| Crystal | Space group | Case | measured | Theory | Atomic volume [Å3/atom] |
|---|---|---|---|---|---|
| ZrSc2CaO6 | R-3, #148 | - | - | HISS | 13.3 |
| IrLa6O12 | R-3, #148 | ε_[0001] = +2.4%, uniaxial | - | HSE | 16.1 |
| Ga4InCuSe8 | P-42m, #111 | - | - | r2SCAN+rVV10 | 24.1 |
| Al6ZnMg2 | C2/m, #12 | - | - | r²SCAN | 18.1 |
| ordered Sc0.75In0.25N | Cmmm, #65 | +4.5% (001) biaxial strain | - | r²SCAN | 12.6 |
| strontium pyroniobate | C2/m, #12 | - | Sr2Nb2O7 (Cmc21): volume 13.58 Å³/atom (diffraction) | GGA-PBEsol | 17.6 |
| ZnRuTi2 | P4/mmm, #123 | ε_[001] = +2%, uniaxial | - | GGA-PBEsol | 14.6 |
| Pt2TaS2Se4 | P3m1, #156 | - | - | vdW-DF3-opt1 | 20.8 |
| AuRu2Y3 | P4/mmm, #123 | - | - | r²SCAN | 20.7 |
| HfTiO4 | P21/m | - | - | r²SCAN | 10.7 |
| Bi2InO4Br | P4/mmm, #123 | - | - | DFT-LDA | 16.4 |
| GaHg3Sr | I4mm, #107 | - | - | r²SCAN | 25.4 |
| AgTaZr | P4/nmm, #129 | - | - | PET-OMAD-S (machine-learned potential) | 18.7 |
| AlGaSi2O6 | P31m | - | - | r²SCAN | 11.4 |
| AlCd2AgTe4 | I-42m, #121 | -1.5% (001) biaxial strain | - | PET-OMAD-S (machine-learned potential) | 31.7 |
| ordered Nb3Al0.5Ga0.5 | Pm-3, #200 | - | - | GGA-PBEsol | 16.9 |